{"formula": "Mn2NiPt9", "sg": "P-3m1", "xc": "PBEsol", "density of electronic states g(E) within roughly 0.4 eV on either side of the Fermi level [states/eV per atom]": 1.093, "spin polarisation of the electronic states near the Fermi level [%]": 1.77, "G_VRH [GPa]": 103.0, "aggregate Young's modulus Y (VRH) [GPa]": 272.1, "ω_max(Γ) of the simulation cell [cm-1]": 215.9, "maximum local spin moment [μ_B]": 3.726}
{"formula": "Al3In4N2Sb5", "sg": "R3m", "xc": "HSE06", "density of electronic states g(E) within roughly 0.4 eV on either side of the Fermi level [states/eV per atom]": 0.134}
{"formula": "BaP", "sg": "P-62m", "case": "with the lattice vectors of CaP", "xc": "PBEsol", "density of electronic states g(E) within roughly 0.4 eV on either side of the Fermi level [states/eV per atom]": 0.423}
{"formula": "theta-MnN", "sg": "I4/mmm", "case": "ε = +3% along [110], all other strain components zero", "xc": "r2SCAN", "density of electronic states g(E) within roughly 0.4 eV on either side of the Fermi level [states/eV per atom]": 0.297, "ω_max(Γ) of the simulation cell [cm-1]": 554.5, "maximum local spin moment [μ_B]": 3.505, "energy relative to the unstrained structure [meV/atom]": 7.059, "uniaxial stress σ (positive in tension) [GPa]": 7.942, "experiment": "unstrained MnN (theta-MnN, tetragonally distorted NaCl type, I4/mmm): ordered moment = 3.3 μB (for Mn, 300 K, neutron powder diffraction)"}
{"formula": "Ag4AuSn", "sg": "Pm", "xc": "HSE06", "density of electronic states g(E) within roughly 0.4 eV on either side of the Fermi level [states/eV per atom]": 0.224}
{"formula": "In3NSb2", "sg": "P3m1", "xc": "r2SCAN", "density of electronic states g(E) within roughly 0.4 eV on either side of the Fermi level [states/eV per atom]": 0.155}
{"formula": "AgCu3Ir", "sg": "Cm", "xc": "r2SCAN", "density of electronic states g(E) within roughly 0.4 eV on either side of the Fermi level [states/eV per atom]": 0.519, "ω_max(Γ) of the simulation cell [cm-1]": 257.8}
{"formula": "AlN4Ti3", "sg": "Pm-3m", "xc": "PBEsol", "density of electronic states g(E) within roughly 0.4 eV on either side of the Fermi level [states/eV per atom]": 0.376, "G_VRH [GPa]": 195.9, "aggregate Young's modulus Y (VRH) [GPa]": 478.8, "ω_max(Γ) of the simulation cell [cm-1]": 584.6, "formation energy referenced to the Fm-3m phases of AlN and TiN [meV/atom]": 119.9, "Poisson's ratio (Voigt–Reuss–Hill average)": 0.222}
{"formula": "CaNiP2Pd", "sg": "F222", "xc": "HSE06", "density of electronic states g(E) within roughly 0.4 eV on either side of the Fermi level [states/eV per atom]": 0.316}
{"formula": "As4Ge3", "sg": "Fd-3m", "xc": "LAK", "density of electronic states g(E) within roughly 0.4 eV on either side of the Fermi level [states/eV per atom]": 0.525}
{"formula": "F8In2Ta", "sg": "C2/m", "xc": "LDA", "density of electronic states g(E) within roughly 0.4 eV on either side of the Fermi level [states/eV per atom]": 0.060}
{"formula": "Cd3Mn3S2Se4", "sg": "P-3m1", "xc": "r2SCAN", "remark": "not the ground state", "density of electronic states g(E) within roughly 0.4 eV on either side of the Fermi level [states/eV per atom]": 0.112, "spin polarisation of the electronic states near the Fermi level [%]": 76.36, "G_VRH [GPa]": 36.33, "aggregate Young's modulus Y (VRH) [GPa]": 94.04, "elastic modulus C11 [GPa]": 123.7, "elastic modulus C12 [GPa]": 51.46}